Simulation summary

1. Nowotny–Juza lithium zinc nitride: rSCAN theoretical direct band gap 1.067 eV; vs expt.: band gap = 1.91 eV (at an unstated temperature)
2. Ca2AgCuS4 (C2/m): hybrid DFT (HSE06) theoretical Eg 0.74 eV
3. TiTeHI (R3m): PET-OMat-S+D3(BJ) (machine-learned potential) cell volume per atom 19.9 Å³/atom
4. ordered Ge0.5Si0.5C (R3m), external pressure of 5 GPa: r2SCAN50 theoretical Eg 3.35 eV
5. 1T-HfS2 (P-3m1): HSE06+D3(BJ) theoretical Eg 1.84 eV; vs expt.: band gap = 1.96 eV (indirect)
6. TlSe-type KInS2: AM05 cell volume per atom 25.8 Å³/atom; vs expt.: KInS2 (C2/c): volume = 27.91 Å³/atom (diffraction)
7. MgCd2SeTe2 (C2): DFT (r2SCAN) cell volume per atom 29.0 Å³/atom
8. MgScInS4 (Imma): mBEEF cell volume per atom 21.9 Å³/atom